Calculated properties

GGA-PBEsol predicts that Ni₃TeO₆ in R3 has a lattice constant a of 5.068 Å, a lattice constant c of 13.75 Å, a density of 6.511 g/cm³, a mean distance to the nearest neighbour of 1.987 Å, a shortest distance from Ni to its first shell of neighbours of 1.994 Å and a longest distance from Ni to its first shell of neighbours of 2.123 Å. When it is measured, a = 5.11, c = 13.74 Å (trigonal (rhombohedral lattice), corundum-related, 300 K, hexagonal setting, X-ray diffraction). GGA-PBE predicts that Cu2Te in Fm-3m (at 6 GPa) has a lattice constant a of 6.030 Å, a density of 7.718 g/cm³, a mean distance to the nearest neighbour of 2.611 Å, a shortest distance from Cu to its first shell of neighbours of 2.611 Å, a longest distance from Cu to its first shell of neighbours of 2.611 Å and a change in volume of -6.879 %. In experiments on Cu2Te (anti-CaF2 type, Fm-3m) at ambient pressure, a = 6.11 Å. In experiments on Cu2Te (phase not stated) at ambient pressure, the density is 7.27 g/cm³. GGA-PBE gives NbTa₂Si₆ in C222 (-1% biaxial strain in the (001) plane) a lattice constant a of 4.759 Å, a lattice constant b of 8.246 Å, a lattice constant c of 6.623 Å, a density of 7.965 g/cm³, a mean distance to the nearest neighbour of 2.583 Å and a shortest distance from Nb to its first shell of neighbours of 2.612 Å. GGA-PBE gives Ni₃CoSi₈ in Cmmm a lattice constant a of 7.663 Å, a lattice constant b of 10.80 Å, a lattice constant c of 3.820 Å, a density of 4.829 g/cm³, a mean distance to the nearest neighbour of 2.324 Å and a shortest distance from Co to its first shell of neighbours of 2.310 Å.